Computed values

crystal & space group & functional & remark & result & measured \\
\hline
Mg$_{10}$Si$_3$O$_{18}$H$_4$ & Pnn2 & HSE06+D3 & - & calculated least direct gap 7.41 eV & - \\
monoclinic MoO2 & P21/c & PBE0 & - & calculated band gap 1.07 eV & - \\
GaTiCo$_2$ & Fm$\bar{3}$m & DFT (PBE) & - & formation energy -0.52 eV/atom & formation enthalpy = -217 kJ/mol (give or take 0.027, at 298 K, by direct synthesis calorimetry) \\
cubic FeGe & - & revTPSS & - & volume 12.1 Å³/atom & volume = 12.89 Å³/atom (diffraction) \\
zinc-blende AlAs & F-43m & revTPSS & - & bulk modulus 71 GPa & bulk modulus = 77 GPa (zincblende) \\
pyrite-type SiP2 & Pa-3 & vdW-DF2 & - & lattice constant a 5.925 Å & a = 5.704 Å (cubic pyrite-type, powder X-ray diffraction) \\
AuYGe & P6$_3$mc & rev-vdW-DF2 & - & longitudinal speed of sound 4.05 km/s; transverse speed of sound 2.15 km/s; Debye temperature 259 K & Debye temperature = 289 K (calorimetric, T^3 term of the low-temperature specific heat) \\
α-MnMoO4 & C2/m & LAK & - & spin moment of Mn 4.13 μB & - \\
Ru$_4$LaSb$_{12}$ & Im$\bar{3}$ & AM05 & - & elastic constant C33 210 GPa; elastic constant C44 41.8 GPa; elastic constant C66 41.8 GPa & - \\
zinc-blende ZnS & - & vdW-DF3-opt2 & without LO-TO splitting & highest zone-center phonon 271 cm-1 & highest zone-centre phonon = 277 cm⁻¹ (Raman scattering at room temperature) \\
antifluorite Mg$_2$Si & - & rev-vdW-DF2 & - & longitudinal speed of sound 7.61 km/s; transverse speed of sound 4.79 km/s; Debye temperature 567 K & Debye temperature = 450 K (300 K) \\
L21 MnCo$_2$Ge & - & rVV10 & - & magnetic moment 1.25 μB/atom & saturation moment per atom = 1.246 μB (L21 Heusler, 5 K, SQUID magnetometry) \\
hP12-WB2 & P63/mmc & vdW-DF3-opt2 & - & volume 9.2 Å³/atom & volume = 8.91 Å³/atom (diffraction) \\
rhombohedral CrBr$_3$ & - & PBE0 & - & highest phonon at Γ with LO-TO splitting 319 cm⁻¹ & - \\
hexagonal GaPtMn & - & r2SCAN meta-GGA & - & lattice constant a 4.328 Å; lattice constant c 5.588 Å & a = 4.334, c = 5.583 Å (single crystal, 300 K, single-crystal X-ray diffraction) \\
CuBiOSe & P4/nmm & rVV10 & - & calculated band gap 0.18 eV & band gap = 0.8 eV (ZrSiCuAs type, indirect) \\